Simulation summary

hexagonal Hf₂NbMoN₄ in No. 187, +1% biaxial strain in the (0001) plane by GGA-PBEsol -> volume 10.8 Å³ per atom
orthorhombic Pb₃CdSn₂S₆ in No. 65 by r2SCAN meta-GGA -> volume 25.0 Å³ per atom
orthorhombic SnSi₃O₈ in No. 65 by rigid-ion Morse (force field) -> volume 9.2 Å³ per atom
wurtzite CdTe in P63mc by PET-OMat-S (machine-learned potential) -> volume 36.4 Å³ per atom; vs experimental value: CdTe (F-43m): volume 34.01 Å³/atom (diffraction)
rocksalt RbI by PBEsol+D3 -> volume 47.6 Å³ per atom; vs experimental value: volume 49.21 Å³/atom (diffraction)
SnAsBr in P3m1 by r2SCAN+rVV10 -> volume 28.4 Å³ per atom
monoclinic RbScV₂O₇ in No. 13 by PBE+U -> volume 13.9 Å³ per atom
trigonal AlBN₂ in No. 156, -1.5% biaxial strain in the (0001) plane by GGA-PBE -> volume 8.2 Å³ per atom
Ba3HfTi2O9 in P4mm, -2% uniaxial strain along [001] by GGA-PBE -> volume 13.6 Å³ per atom
NdFeSi in P4/nmm by GGA-PBE -> volume 18.9 Å³ per atom
monoclinic In₄Ga₃AlN₈ in No. 6 by AM05 -> volume 13.5 Å³ per atom
rhombohedral In₂Ga₂AlP₅ in No. 160, at 1 GPa by SCAN -> volume 22.1 Å³ per atom
tetragonal Ba₂CaTi₃O₉ in No. 123, +1% biaxial strain in the (001) plane by GGA-PBE -> volume 12.8 Å³ per atom
trigonal InGa₃Se₃S in No. 156, at 1.5 GPa by DFT-LDA -> volume 22.9 Å³ per atom
monoclinic K₂LaScTe₄ in No. 12 by GGA-PBE -> volume 36.5 Å³ per atom
monoclinic GeSb₂S₂Te₂ in No. 8, at 1.5 GPa by PET-OMat-S (machine-learned potential) -> volume 28.5 Å³ per atom
rhombohedral InScZnO₄ in No. 160, +1% uniaxial strain along [11-20] by DFT-LDA -> volume 12.3 Å³ per atom
fluorite-type PtSn2 in Fm-3m by r2SCAN meta-GGA -> volume 22.6 Å³ per atom; vs experimental value: volume 22.19 Å³/atom (diffraction)
hexagonal BP in No. 194 by rev-vdW-DF2 -> volume 16.0 Å³ per atom; vs experimental value: BP (F-43m): volume 11.68 Å³/atom (diffraction)
trigonal LiInS₂ in No. 156 by GGA-PBEsol -> volume 22.4 Å³ per atom; vs experimental value: LiInS2 (Pna21): volume 22.43 Å³/atom (diffraction)
tetragonal BaPbO₃ by MACE-MPA-0 (machine-learned potential) -> volume 16.4 Å³ per atom; vs experimental value: BaPbO3 (C2/m): volume 15.47 Å³/atom (diffraction)
SnGe6Pb in Pm by GGA-PBE -> volume 27.7 Å³ per atom
orthorhombic ZrVSiGe in No. 25, at 10 GPa by PET-MAD-S 1.6 (machine-learned potential) -> volume 15.2 Å³ per atom
rhombohedral Hf₂W₂C₃ in No. 166 by PET-OMat-S (machine-learned potential) -> volume 12.8 Å³ per atom